{"formula": "VMoTe4", "sg": "P-6m2", "xc": "r2SCAN+rVV10", "magnetic moment [Bohr magnetons per atom]": 0.17}
{"formula": "ordered Ti0.5Zr0.5Mo2", "sg": "F-43m, #216", "case": "at p = 10 GPa", "xc": "GGA-PBEsol", "electronic DOS in a window of about ±0.2 eV centered on the Fermi energy [states/eV per atom]": 0.564}
{"formula": "Cd2SeSO8", "sg": "Amm2, #38", "case": "(001) in-plane biaxial strain of -0.8%", "xc": "CHGNet 0.3.0+D3(BJ) (machine-learned potential)", "V/N [A^3/atom]": 13.7}
{"formula": "rocksalt InN", "sg": "Fm-3m, #225", "observed": "bulk modulus 170 GPa (rocksalt)", "xc": "DFT-LDA", "incompressibility [GPa]": 190}
{"formula": "ordered GeS0.5Se0.5", "sg": "Pmn21, #31", "observed": "GeS0.5Se0.5 (alloy, Pnma): smallest direct gap 1.38 eV (polarised absorption and photoreflectance)", "xc": "GW (G0W0@PBE)", "calculated lowest direct band-gap energy E_dir [eV]": 1.425}
{"formula": "Y2HfTiO7", "sg": "Cm", "case": "-3% biaxial strain in the (010) plane", "xc": "GW (G0W0@PBE)", "calculated lowest direct band-gap energy E_dir [eV]": 6.261}
{"formula": "Mn4O3S3", "sg": "R32", "case": "+3% biaxial strain in the (0001) plane", "xc": "HSEsol", "remark": "doubtful: the step to a band edge, which was taken from another method's bands, may not hold here", "calculated lowest direct band-gap energy E_dir [eV]": 1.114}
{"formula": "Mn3Fe5", "sg": "Cmm2, #35", "xc": "PET-OMat-S (machine-learned potential)", "G_VRH [GPa]": 73.17, "isotropic Young's modulus in the Voigt–Reuss–Hill (VRH) scheme [GPa]": 190.2, "Poisson's ratio from the Hill-averaged bulk and shear moduli": 0.300, "polycrystalline longitudinal sound velocity [km s⁻¹]": 5.591, "transverse wave speed cT in a polycrystalline solid [km s⁻¹]": 2.990, "θD from elastic constants [K]": 443.6}